Computed values

With LAK, we obtain for LiBO2 (No. 14) an energy of formation of -2.5 eV/atom. Measurements on it find a formation enthalpy of -1019.2 kJ/mol (298.15 K). Calculations on MgAl2O4 spinel with PET-OMat (a learned potential that was trained on PBE), at its own relaxed structure and not DFT's yield an energy of formation of -3.0 eV/atom. Experiment gives it a formation enthalpy of -2315 kJ/mol (cubic). With HSE06+D3, we obtain for zirconium germanide (Zr5Ge3) (No. 193) an energy of formation of -1.0 eV/atom. With DFT-HSE06, we obtain for Pb4Ga4GeS12 (No. 114) an energy of formation of -0.7 eV/atom. Calculations on Cu12Sb4S13 (No. 217) with PBE0 yield an energy of formation of -0.3 eV/atom. Measurements on Cu12Sb4S13 (I-43m) find a formation enthalpy of -929.8 kJ/mol (powder, 298 K, EMF with a Cu+ solid electrolyte). Calculations on galaxite (MnAl2O4) with SCAN yield an energy of formation of -3.0 eV/atom. In the lab, it shows a formation enthalpy of -501.4 kcal/mol (spinel, 298 K). Calculations on Bi2ZnB2O7 (No. 32) with BLYP yield an energy of formation of -1.8 eV/atom. Calculations on Na2Ti2As2O (I4/mmm) with PBE+D3 yield an energy of formation of -1.3 eV/atom. With vdW-DF2, we obtain for spinel LiTi2O4 an energy of formation of -3.2 eV/atom. With DFT (LDA), we obtain for α-CdSO4 an energy of formation of -1.7 eV/atom. In experiments on it, the formation enthalpy is -925.9 kJ/mol (298 K). With rVV10, we obtain for Cd12Ge17B8O58 (No. 81) an energy of formation of -1.8 eV/atom. Calculations on filled skutterudite PrFe4P12 with revTPSS yield an energy of formation of -0.6 eV/atom.